## chalcopyrite zinc germanium phosphide
PBE results
volume per atom: 21 Å³ per atom
expt.: volume = 20.05 Å³/atom (diffraction)